Calculated properties

crystal, space group, system, method, remark, result, experiment
BiSbSeTe2, -, "sheet, uniaxially strained in-plane by +3.2%, normal to a shortest lattice vector, remaining dimensions unchanged", RPBE+D3, doubtful, electron affinity 4.65 eV, -
ordered InP0.5As0.5, "P-4m2, tetragonal", at 1 gigapascals, HSE06, -, computed smallest direct gap 0.538 eV, -
TiMoN2, "P-3m1, trigonal", -, PBE, -, formation energy -0.99 eV/atom, -
M'-type lutetium orthotantalate, -, -, PBE0@PBE, -, computed band gap 6.73 eV, -
Ta3WC4, "Pm-3m, cubic", -, MACE-MPA-0 (machine-learned potential), -, bulk modulus 397 GPa, -
Fe3Co, "Pm-3m, cubic", -, PBEsol, "doubtful: the cells may be in different spin or electronic states, so their differences needn't come from the stated change", "resistivity times mean free path, ρλ (mean over directions) 3.845 10⁻¹⁶ Ω m²", -
GaAl2N3, "P63mc, hexagonal", -, PBEsol+D3, doubtful: it includes the strain energy of another functional's geometry, formation energy -1.18 eV/atom, -
BaCu2As2, "I4/mmm, tetragonal", -, PBE, -, lattice constant a 4.285 Å; lattice constant c 11.53 Å; density 6.499 g/cm³; mean distance to the nearest neighbour 2.681 Å, "a = 4.445, c = 10.073 Å (ThCr2Si2 type, single crystal, 300 K, single-crystal X-ray diffraction)"
Ga4TeSeS2, R3m, -, SevenNet-0+D3(BJ) (machine-learned potential), -, elastic constant C44 6.92 GPa; Poisson's ratio (Hill average) 0.267, -
InB3N4, "P-43m, cubic", -, PBEsol, -, formation energy -0.35 eV/atom, -
MoReS4, P-6m2, -, LAK, doubtful: it includes the strain energy of another functional's geometry, formation energy -0.64 eV/atom, -
Ni2CrP2O9, "Iba2, orthorhombic", -, PBE+U, -, net magnetic moment 0.00 μB/atom, -
NbTa2O6, "P-3m1, trigonal", -, r²SCAN, -, density of states within about 0.2 eV of the Fermi level 0.538 states/eV per atom, -
inverse spinel magnesium orthostannate, "Imma, orthorhombic", -, PBE, -, volume 11.9 Å³/atom, -
Sn4Si4C5Ge3, "Pm, monoclinic", "biaxial ε_∥ = -0.75%, (100) plane", LDA, -, density of states within about 0.4 eV of the Fermi level 0.139 states/eV per atom, -
CdSn5O6, -, sheet, HSE06@PBE, doubtful, ionization energy 5.44 eV, -
MoSi, "P213, cubic", -, r2SCAN+rVV10, -, volume 14.3 Å³/atom, -
vacancy-ordered double perovskite cesium hexachlorotellurate, -, "biaxial ε_∥ = +2%, (001) plane", PBEsol, without LO-TO splitting, highest zone-center phonon frequency 277 cm-1, "unstrained Cs2TeCl6 (Fm-3m): highest zone-centre phonon 289 cm⁻¹ (single crystal, Raman)"
AsTeCl, -, sheet, HSE06, -, computed smallest direct gap 2.771 eV, -
ordered Hf0.5Ti0.5WSi2, "Pm, monoclinic", "biaxial ε_∥ = +1%, (001) plane", LDA, -, computed band gap 0.00 eV, -
ordered In0.5Al0.5YN2, "P3m1, trigonal", "biaxial ε_∥ = -1%, (0001) plane", PBEsol, -, volume 15.3 Å³/atom, -
B1 niobium(IV) carbide, -, "biaxial ε_∥ = -0.8%, (001) plane", PET-OMat-S (machine-learned potential), without LO-TO splitting, highest zone-center phonon frequency 505 cm-1, "unstrained NbC (Fm-3m): zone-centre TO phonon 17 THz (zone-centre optical mode, TO and LO not distinguished)"
orthorhombic barium titanium oxide, -, "biaxial ε_∥ = +1%, (010) plane", GW (G0W0 from PBE), -, computed band gap 3.76 eV, unstrained BaTiO3 (P4mm): band gap 3.2 eV
CdHg2S3, "P3m1, trigonal", -, MACE-MPA-0 (machine-learned potential), -, shear modulus (Hill average) 14.83 GPa; Young's modulus (Hill average) 40.44 GPa; elastic constant C11 76.44 GPa; elastic constant C12 39.33 GPa; elastic constant C13 33.52 GPa; elastic constant C33 79.60 GPa, -